Au4In7Bi (No. 38)
functional: DFT (PBE)
d_max from In to its first coordination shell: 3.411 Å

TaCrN2 (P-6m2)
functional: DFT (PBEsol)
remark: not the ground state
net magnetization: 0.21 μB per atom

TiSiC2 (No. 160)
functional: HSE06+D3(BJ)
calculated band gap E_g: 2.06 eV

AuCu3-type lanthanum tristannide
functional: DFT (PBE)
remark: without LO-TO splitting
highest-frequency Γ mode without LO–TO splitting: 136 cm^-1

RbInS2 (No. 140)
functional: r2SCAN meta-GGA
volume: 27.7 Å³/atom
experiment: RbInS2 (C2/c): volume = 29.33 Å³/atom (diffraction)

ScCl3, sheet
functional: HSE06 hybrid DFT
calculated band gap E_g: 5.53 eV

Ge3Si3N8 (P-6), +2.4% biaxial strain in the (0001) plane, other dimensions held
functional: DFT (PBE)
calculated band gap E_g: 2.63 eV

Nb2S5 (No. 139)
functional: DFT (PBE)
volume: 34.5 Å³/atom

zinc-blende gallium(III) arsenide (No. 216), strained +4.5% in shear between [110] and [001]
functional: DFT (PBE)
average electron effective mass: 0.03 m_0
experiment: unstrained GaAs (zinc blende, F-43m): electron mass = 0.067 m_e (0 K)

hexagonal gadolinium(III) chloride, uniaxial strain ε = +2% along [0001]
functional: DFT (PBEsol)
largest single-site spin moment (m_max): 6.792 μB
E(ε) − E(0): 1.089 meV/atom
σ_uniaxial (tensile > 0): 0.749 GPa

ZrTe5 (zirconium pentatelluride), two-dimensional crystal
functional: DFT (PBEsol)
calculated band gap E_g: 0.00 eV

AgCd2GaS4 (Pmn21)
functional: PBEsol+D3(BJ)
remark: doubtful: it includes the strain energy of another functional's geometry
enthalpy of formation: -0.60 eV per atom

tetragonal perovskite PTO, +1.6% [001] uniaxial strain, lateral dimensions fixed
functional: DFT (PBE)
average distance from each atom to its closest neighbor: 1.993 Å
d_min(Ti–first shell): 1.744 Å
d_max from Ti to its first coordination shell: 1.744 Å

InAlN2 (No. 122)
functional: DFT (PBEsol)
volume: 12.7 Å³/atom

sphene (calcium titanium silicate) (No. 15)
functional: DFT (PBEsol)
calculated lowest direct band-gap energy E_dir: 3.166 eV

ZrMoPBr (Pmm2)
functional: PET-OMAD-S (machine-learned potential)
enthalpy of formation: -0.61 eV per atom

In4P3As (No. 38)
functional: DFT (PBEsol)
remark: without LO-TO splitting
highest-frequency Γ mode without LO–TO splitting: 316 cm^-1

FeCo2Ni (No. 123)
functional: DFT (PBEsol)
density of electronic states g(E) within roughly 0.2 eV on either side of the Fermi level: 0.927 states/eV per atom
mean carrier speed at the Fermi energy: 3.267 10⁵ m/s
spin polarisation in the vicinity of the Fermi level: -56.56 %
largest single-site spin moment (m_max): 2.607 μB

In2AlGaO6 (R3)
functional: revPBE
volume: 11.3 Å³/atom

InGaP2 (P3m1)
functional: HSE06 hybrid DFT
calculated band gap E_g: 1.33 eV
experiment: Ga0.5In0.5P (alloy, F-43m): band gap = 1.98 eV

cubic perovskite potassium niobium oxide
functional: GW (G0W0@PBE)
calculated lowest direct band-gap energy E_dir: 3.094 eV

Zn2SSe (P3m1), +2.25% biaxial strain in the (0001) plane
functional: Stillinger-Weber (force field)
E(ε) − E(0): 8.920 meV/atom
half-trace of the in-plane stress tensor (compression negative): 2.914 GPa

SnSiO4 (No. 4)
functional: PBE0
calculated lowest direct band-gap energy E_dir: 5.526 eV

PtCu2 (No. 12)
functional: PET-MAD-S 1.6 (machine-learned potential)
volume: 13.0 Å³/atom